{"formula": "In2BAs3O12", "sg": "P63/m", "case": "(0001) surface", "xc": "r²SCAN", "surface energy [J/m²]": 0.79}
{"formula": "Rb2NiAuO4", "sg": "Amm2", "xc": "r²SCAN", "calculated band gap [eV]": 0.64}
{"formula": "SrAl2Se4", "sg": "Cccm, no. 66", "xc": "r2SCAN+rVV10", "volume [Å³ per atom]": 26.5}
{"formula": "Ti3SnO", "sg": "Pm-3m, no. 221", "xc": "r²SCAN", "largest atomic moment [μB]": 0.64, "magnetisation [T]": 0.52, "size of the spin polarisation at Fermi level [%]": 9, "lead of parallel spins over the best other order [meV per magnetic atom]": 10}
{"formula": "SrMgAg2", "sg": "P63/mmc", "xc": "r²SCAN", "calculated band gap [eV]": 0.00}
{"formula": "Heusler ScPd2Sn", "sg": "Fm-3m", "xc": "r²SCAN", "density [g/cm³]": 8.90, "energy above competing phases [meV/atom]": -36, "states at Fermi level [per eV per atom]": 0.43}
{"formula": "AlGeSe", "sg": "R-3m, no. 166", "xc": "r2SCAN+rVV10", "volume [Å³ per atom]": 24.2}
{"formula": "Fe3Pt4Ga", "sg": "Pmmm, no. 47", "xc": "Meep, on r2SCAN", "wire-grid extinction ratio at 365 nm [dB]": 31.8, "wire-grid transmittance at 365 nm [%]": 67}
{"formula": "SrHg2In2", "sg": "I4/mmm, no. 139", "xc": "r2SCAN+rVV10", "net moment [μB per atom]": 0.00}
{"formula": "Cu2CdSiTe2S2", "sg": "C2, no. 5", "xc": "r2SCAN+rVV10", "energy of formation [eV per atom]": -0.39}
{"formula": "ScGaO3", "sg": "C2/m, no. 12", "case": "temperature: 300", "xc": "Boltzmann equation in the hybrid HSE06", "mean lattice thermal conductivity at 300 K by the Boltzmann equation in HSE06 [W/(m K)]": 22.38, "lattice thermal conductivity in its worst direction at 300 K by the Boltzmann equation in HSE06 [W/(m K)]": 15.20, "ratio of the best direction's lattice thermal conductivity to the worst's at 300 K by the Boltzmann equation in HSE06": 2.15, "mean width of the phonons, as a share of their frequency, at 300 K by the Boltzmann equation in HSE06 [%]": 1.00, "share of the lattice thermal conductivity that is tunnelling between modes at 300 K by the Boltzmann equation in HSE06 [%]": 1.37}
{"formula": "Sc2BiO", "sg": "P4/nmm, no. 129", "xc": "r2SCAN+rVV10", "energy of formation [eV per atom]": -2.05}
{"formula": "BaSrBiSbO6", "sg": "R3, no. 146", "xc": "r²SCAN", "volume [Å³ per atom]": 15.3}
{"formula": "CdSnSb2", "sg": "I-42d, no. 122", "xc": "Meep, on r2SCAN+rVV10", "contrast of the mask's dense lines [%]": 92.9, "mask's difference in best focus between two pitches [nm]": 15.2}
{"formula": "ordered Mg0.2Hg0.8Te", "sg": "I-4m2, no. 119", "case": "temperature: 100", "xc": "Boltzmann equation in r2SCAN", "mean width of the phonons, as a share of their frequency, at 100 K by the Boltzmann equation in r2SCAN [%]": 1.52, "share of the lattice thermal conductivity that is tunnelling between modes at 100 K by the Boltzmann equation in r2SCAN [%]": 1.63}
{"formula": "Ag2IrF6", "sg": "C2/m, no. 12", "xc": "r²SCAN", "volume [Å³ per atom]": 14.8}
{"formula": "ScAlO3 perovskite", "sg": "Pnma", "xc": "HSE06", "calculated least direct gap [eV]": 6.74}
{"formula": "Ag2CdSiTeSe3", "sg": "Cm, no. 8", "xc": "HSE06", "calculated band gap [eV]": 1.18}
{"formula": "LaSbO4", "sg": "Pbcn, no. 60", "xc": "Boltzmann equation in r2SCAN", "share of the lattice thermal conductivity that is tunnelling between modes at 300 K by the Boltzmann equation in r2SCAN [%]": 10.58, "ratio of the best direction's lattice thermal conductivity to the worst's at 300 K by the Boltzmann equation in r2SCAN": 1.53, "lattice thermal conductivity in its worst direction at 300 K by the Boltzmann equation in r2SCAN [W/(m K)]": 2.23, "mean width of the phonons, as a share of their frequency, at 300 K by the Boltzmann equation in r2SCAN [%]": 1.74, "mean lattice thermal conductivity in r2SCAN at 300 K [W/(m K)]": 2.81}
{"formula": "LaYO3", "sg": "P3m1, no. 156", "xc": "HSE06", "calculated band gap [eV]": 5.53}
{"formula": "Th2In", "sg": "I4/mcm", "xc": "r²SCAN", "bulk modulus [GPa]": 68}
{"formula": "PrRuSn", "sg": "Pnma", "xc": "Meep, on r2SCAN", "wire-grid extinction ratio at 365 nm [dB]": 32.2, "wire-grid transmittance at 365 nm [%]": 65}
{"formula": "pyrochlore La2Hf2O7", "sg": "Fd-3m", "xc": "LDA", "energy of formation [eV per atom]": -3.88}
{"formula": "double perovskite Ca2ScNbO6", "case": "(11-3) surface plane", "xc": "r²SCAN", "surface energy [J/m²]": 1.33}
{"formula": "Cd2ZnS3", "sg": "Cmc21", "xc": "HSE06", "energy of formation [eV per atom]": -0.84}
{"formula": "Ba2CdTeO6", "sg": "R-3, no. 148", "xc": "r2SCANh", "energy of formation [eV per atom]": -2.17}
{"formula": "cubic pyrochlore Tb2Ge2O7", "xc": "r²SCAN", "volume [Å³ per atom]": 11.2, "experiment": "Tb2Ge2O7 (P41212): volume 13.32 Å³/atom (diffraction)"}
{"formula": "In2SiTe", "sg": "I-42d, no. 122", "xc": "r2SCAN+rVV10", "volume [Å³ per atom]": 31.5}
{"formula": "Fe2Ni9Sb", "sg": "P-3m1", "case": "(01-11) surface", "xc": "r²SCAN", "surface energy [J/m²]": 1.97}
{"formula": "SrCa2O3", "sg": "P-3m1, no. 164", "xc": "r2SCAN0", "electronic permittivity": 3.23, "lowest optical vibration at Γ [cm⁻¹]": 123, "highest vibration at Γ, with the longitudinal shift [cm⁻¹]": 556}
{"formula": "Ta5Ge3B", "sg": "P63/mcm, no. 193", "xc": "r2SCAN+rVV10", "density [g/cm³]": 13.92, "energy above competing phases [meV/atom]": 9, "cohesive energy [eV/atom]": 7.21, "states at Fermi level [per eV per atom]": 0.42}
{"formula": "TiTa4W3", "sg": "P4/mmm", "xc": "r²SCAN", "volume [Å³ per atom]": 16.9}